At the DFT (PBEsol) level, HfZr2TiO8 (I-42m) shows a volume of 10.9 Å³/atom. According to DFT (LDA), trigonal HfVTaN3 (P3m1) has a volume of 9.9 Å³/atom. According to DFT (PBEsol), orthorhombic In2BSbAs2 (Imm2) ((001) biaxial strain, ε = -0.75%) has a volume of 24.1 Å³/atom. As measured, NiCl2 (R-3m) has a volume of 20.31 Å³/atom (diffraction). According to rev-vdW-DF2, CdCl2-type NiCl2 (R-3m) has a volume of 19.4 Å³/atom. As measured, ZnSe (F-43m) has a volume of 22.55 Å³/atom (diffraction). According to TPSS, zinc-blende ZnSe (F-43m) has a volume of 23.1 Å³/atom. At the rev-vdW-DF2 level, MgCdSnO3 (P4mm) shows a volume of 16.2 Å³/atom. At the SevenNet-l3i5+D3(BJ) (machine-learned potential) level, monoclinic GaAl2B3N6 (Cm) (uniaxial strain ε = +1.5% along [010]) shows a volume of 8.9 Å³/atom. According to PBE+U, orthorhombic EuAl2S4 (Cccm) has a volume of 23.8 Å³/atom. According to DFT (PBE), orthorhombic MnCoPd3Pt3 (Pmm2) has a volume of 14.8 Å³/atom. According to DFT (r2SCAN), orthorhombic Cs4Ge3S3 (Fmm2) (external pressure of 0.5 GPa) has a volume of 35.8 Å³/atom. Measurements on LiGaS2 (Pna21) find a volume of 20.01 Å³/atom (diffraction). At the PET-MAD-S 1.6 (machine-learned potential) level, trigonal LiGaS2 (P3m1) shows a volume of 20.0 Å³/atom. At the GFN1-xTB (tight binding) level, monoclinic Ti3SiSe8 (C2/m) shows a volume of 18.9 Å³/atom. According to DFT (PBEsol), Mg5ZnO6 (Cmmm) (-1% biaxial strain in the (001) plane) has a volume of 9.3 Å³/atom. At the DFT (PBEsol) level, trigonal TaCrN2 (P3m1) (opposite spins on successive (0001) layers) shows a volume of 11.4 Å³/atom. At the PET-OMAD-S (machine-learned potential) level, trigonal K2PtC2 (P-3m1) shows a volume of 23.3 Å³/atom. At the MACE-MPA-0 (machine-learned potential) level, tetragonal MnNi6Al (P4/mmm) shows a volume of 11.4 Å³/atom. At the PBE+U level, Ca2AsVO6 (Cmc21) shows a volume of 13.6 Å³/atom. At the DFT (r2SCAN) level, HfW (Pm-3m) shows a volume of 18.3 Å³/atom. When unstrained Sc2Ni2Sn (P4/mbm) is measured, the volume is 17.00 Å³/atom (diffraction). According to PET-OMAD-S (machine-learned potential), tetragonal Sc2Ni2Sn (P4/mbm) (uniaxial strain ε = -1.5% along [001]) has a volume of 16.3 Å³/atom. According to DFT (PBEsol), tetragonal Rb3RuF6 (I4/mmm) has a volume of 19.8 Å³/atom. According to PET-MAD-S 1.6 (machine-learned potential), tetragonal YPd2Si2 (I4/mmm) has a volume of 16.9 Å³/atom. At the Stillinger-Weber (force field) level, trigonal Zn6S3Se2Te (P3m1) shows a volume of 22.5 Å³/atom. According to PET-OMAD-S (machine-learned potential), AgTaP2 (R-3m) has a volume of 16.4 Å³/atom. At the r2SCAN+rVV10+SOC level, hexagonal NbWMo2S8 (P-6m2) shows a volume of 18.4 Å³/atom. Experiment gives V2O5 (Pmmn) a volume of 12.91 Å³/atom (diffraction). At the DFT (r2SCAN) level, alpha-V2O5 shows a volume of 12.6 Å³/atom. When Ti (P63/mmc) is measured, the volume is 17.64 Å³/atom (diffraction). According to DFT (r2SCAN), α-Ti (P63/mmc) has a volume of 17.3 Å³/atom. According to rev-vdW-DF2, CrTaTe4 (P2/m) (+2% uniaxial strain along [010]) has a volume of 26.7 Å³/atom. According to DFT (r2SCAN), rhombohedral PdAu2In3 (R3m) has a volume of 22.1 Å³/atom. In experiments on Ru (P63/mmc), the volume is 13.55 Å³/atom (diffraction). According to GFN1-xTB (tight binding), bcc Ru has a volume of 15.2 Å³/atom. According to PET-OMat-S (machine-learned potential), Tl5AgSe3 (P-62m) has a volume of 32.7 Å³/atom. Measurements on unstrained Na2Ti2Sb2O (I4/mmm) find a volume of 20.40 Å³/atom (diffraction). According to MACE-MPA-0 (machine-learned potential), Na2Ti2Sb2O (I4/mmm) (+3.6% biaxial strain in the (110) plane) has a volume of 21.6 Å³/atom. In the lab, Sb (Pm-3m) shows a volume of 31.55 Å³/atom (diffraction). At the DFT (r2SCAN) level, simple cubic Sb shows a volume of 29.4 Å³/atom.